Computed values

Task: estimate the PBE+D3(BJ) result for sulfur (S) (P3$_2$21, No. 154).
Answer: calculated E$_g$ (direct) 2.197 eV

Q: What does HSE06@PBE give for ordered Ba$_{0.5}$Ca$_{0.5}$Ga$_2$O$_4$ (Imm2, No. 44) (biaxially strained by -1% in the (001) plane)?
A: The calculated bandgap is 4.90 eV.

Task: estimate the DFT (PBE) result for In$_3$La (Pm-3m, No. 221).
Answer: softest optical mode frequency at q = 0 (negative if unstable) 65.80 1/cm

Task: estimate the r2SCAN+rVV10 result for BiSb$_2$S$_3$ (P3m1, No. 156) (remark: doubtful: it includes the strain energy of another functional's geometry).
Answer: ΔH$_f$ -0.30 eV per atom

Q: What does PET-MAD-S 1.6 (machine-learned potential) give for cesium tin(IV) iodide double perovskite?
A: The cell volume per atom is 44.9 Å³ per atom.
In the lab, it shows a volume of 43.67 Å³/atom (293 K, diffraction).

Q: What does rev-vdW-DF2 give for α-beryllium chloride (Ibam, No. 72) (+1.5% [001] uniaxial strain)?
A: The reciprocal of the direction-averaged inverse hole effective mass is 2.754 mₑ, the ΔE vs. the undeformed cell is 0.952 meV/atom and the tension-positive uniaxial stress is 1.049 GPa.

Q: What does DFT (PBE) give for CeAsP (P4/nmm, No. 129)?
A: The cell volume per atom is 21.6 Å³ per atom.

Q: What does DFT (PBE) give for ordered AlP$_{0.875}$As$_{0.125}$ (Pmm2, No. 25) (+1% [010] uniaxial strain)?
A: The cell volume per atom is 21.3 Å³ per atom.

Q: What does DFT (LDA) give for WNbCN (Pmn2$_1$, No. 31)?
A: The a-axis lattice constant is 2.897 Å, the unit-cell parameter b is 5.657 Å, the c lattice constant is 5.042 Å, the ρ is 12.17 g/cm3 and the mean nearest-neighbour distance is 2.170 Å.

Task: estimate the DFT (PBE) result for alpha-quartz GeO2 (P3121).
Answer: cell volume per atom 14.3 Å³ per atom
In the lab, it shows a volume of 13.54 Å³/atom (298 K, diffraction).

Q: What does DFT (PBEsol) give for PbLi$_3$ (Fm-3m, No. 225) (same cell size and shape as Li$_3$Ge)?
A: The density of states N(E) averaged over approximately E$_F$ ± 0.2 eV is 0.259 states/eV per atom, the ⟨v$_F$⟩ is 9.559 10⁵ m/s, the arithmetic mean of the Voigt and Reuss shear moduli is 29.18 GPa, the polycrystalline Young's modulus (Hill) is 75.34 GPa, the elastic stiffness coefficient c$_{11}$ is 77.83 GPa and the elastic stiffness coefficient c$_{12}$ is 51.20 GPa.

Task: estimate the rev-vdW-DF2 result for Bi$_2$SnTe$_4$ (I-4m2, No. 119) (-0.5% [001] uniaxial strain).
Answer: cell volume per atom 36.4 Å³ per atom